When wurtzite gallium nitride(10-10) surface (t_film = 11.0 Å) is calculated with DFT (PBE), the calculated E_g^dir is 1.738 eV. Measurements on bulk GaN (wurtzite, P63mc) find a band gap of 3.5 eV.

When a neutral Ga vacancy (site 4 of 4) in Ga4TeSe3 (P3m1) (32-atom cell) is calculated with rVV10 (remark: doubtful), the total spin magnetic moment of the cell is 0.383 Bohr magnetons and the largest on-site spin moment is 0.054 Bohr magnetons.

We ran DFT (PBEsol) on rhombohedral TaCu3SeS3 (R3m, rhombohedral) and found that its electron effective mass m* is 1.20 m₀.

When tetragonal Lu2Si3N4O3(100) surface (P-42_1m, tetragonal) (t_film = 3.8 Å) is calculated with DFT (PBE), the surface energy per unit area is 1.7 J m⁻².